DFT results

Crystal	Space group	Case	Method	Remark	Result	experiment
Cs$_2$K$_2$TiTe$_4$	C222	-	MACE-MPA-0 (machine-learned potential)	-	volume 54 Å³ per atom	-
LiCuS	Cmcm	-	r2SCAN+D3(BJ)	-	volume 14 Å³ per atom	-
Cs2ZrCl6	P-3m1	+1.5% uniaxial strain along [1-100], other dimensions held	r2SCAN+D3(BJ)+SOC	-	energy relative to the unstrained cell 0.697 meV/atom; uniaxial stress, positive in tension 0.480 GPa	-
Zn$_3$Se$_2$Te	P3m1	-	Stillinger-Weber (force field)	-	elastic constant C44 25.52 GPa; Poisson's ratio (Hill average) 0.316; longitudinal speed of sound in a polycrystal 4.728 km/s; transverse speed of sound in a polycrystal 2.451 km/s; elastic Debye temperature 280.3 K	-
γ-gallium selenide	R3m	+2% uniaxial strain parallel to [1$\bar{1}$00]	rVV10	without LO-TO splitting	highest zone-center phonon frequency 284 cm⁻¹	unstrained GaSe (γ, R3m): highest zone-centre phonon = 307.4 cm⁻¹ (single crystal, 298 K, A1 mode, Raman scattering)
CaZn$_2$TeO$_6$	R3	-	GGA-PBEsol	-	elastic Debye temperature 448.5 K	-
Cs$_2$TlGaCl$_6$	Fm$\bar{3}$m	-	evGW0@r2SCAN	-	calculated band gap 4.9 eV	-
ZrCu$_2$In	Pmmm	-	GGA-PBEsol	-	volume 16 Å³ per atom	ZrCu2In (Fm-3m): volume = 16.15 Å³/atom (diffraction)
AgIn$_3$P$_2$Se$_2$	P$\bar{4}$m2	-	vdW-DF3-opt1	-	volume 27 Å³ per atom	-
1T-HfS2	P-3m1	+2.4% shear strain between [1-100] and [11-20]	HSE06+D3(BJ)	-	calculated band gap 1.8 eV	unstrained HfS2 (P-3m1): band gap = 1.96 eV (indirect)
ZrPtNi$_4$	F$\bar{4}$3m	P = 5 GPa	GGA-PBEsol	-	density of states within about 0.2 eV of the Fermi level 1.032 states/eV per atom	-
tantalum arsenide	Immm	-	AM05	-	volume 17 Å³ per atom	-
Ca$_2$InSbO$_6$	C2/m	(100) plane strained biaxially by -0.8%	RS-DDH	-	calculated smallest direct gap 4.913 eV	unstrained Ca2InSbO6 (P21/c): band gap = 4.5 eV (powder, diffuse reflectance)
Mo$_4$Rh$_3$Pt	Fmm2	-	r²SCAN	-	density 12.59 g/cm³; mean distance to the nearest neighbour 2.709 Å; lattice constant a 5.464 Å; lattice constant b 8.844 Å; lattice constant c 9.687 Å; mean distance from the Rh site to its 12 nearest neighbours 2.747 Å	-
Na3WO3F3	R3	-	GGA-PBEsol	-	formation energy -2.5 eV per atom	-
Ga5AlN2As4	P3m1	-	r²SCAN	without LO-TO splitting	highest zone-center phonon frequency 633 cm⁻¹	-
ZrTiPt	P4/nmm	-	PET-OMat-S (machine-learned potential)	-	lowest optical phonon at the zone centre (negative if imaginary) 68.58 cm⁻¹	-
Sc$_2$H$_2$ClBr$_3$	P3m1	-	PET-MAD-S 1.6+D3(BJ) (machine-learned potential)	-	lowest optical phonon at the zone centre (negative if imaginary) 23.65 cm⁻¹	-
Cs$_2$CuAuI$_6$	I4/mmm	-	MACE-MPA-0 (machine-learned potential)	-	formation energy -0.9 eV per atom	-
ZrMoSe$_4$	C2/m	-	r2SCAN+rVV10	without LO-TO splitting	highest zone-center phonon frequency 255 cm⁻¹	-
TiPdAu	I4mm	-	MS0	-	volume 16 Å³ per atom	-
rubidium hexachlorozirconate	P$\bar{3}$m1	-	HSE	-	calculated band gap 4.9 eV	-
RbTlInNbTe4	I222	-	GGA-PBEsol	doubtful	mean electronic relative permittivity 10.37; long-wavelength refractive index (mean over directions) 3.220	-
ordered Ga$_{0.25}$Al$_{0.75}$N	R$\bar{3}$m	-	MN15	-	calculated smallest direct gap 7.580 eV	Ga0.25Al0.75N (alloy, wurtzite, P63mc): band gap = 5.25 eV (film, 300 K, deep-UV photoluminescence)